Computed values

orthorhombic GeS [Pnma] / DFT-LDA / mean atomic volume: 19.1 Å³ per atom [measured: volume 20.54 Å³/atom (diffraction)]
YGaAlN3 [Cm], -1.5% uniaxial strain along [001] / GGA-PBE / mean atomic volume: 13.0 Å³ per atom
KInSe$_{2}$ [I$\bar{4}$2d] / PET-OMat-S (machine-learned potential) / mean atomic volume: 34.6 Å³ per atom [measured: KInSe2 (C2/c): volume 31.17 Å³/atom (diffraction)]
NiPdSi$_{2}$ [P2$_{1}$], P = 12 GPa / PET-OMat-S (machine-learned potential) / mean atomic volume: 12.2 Å³ per atom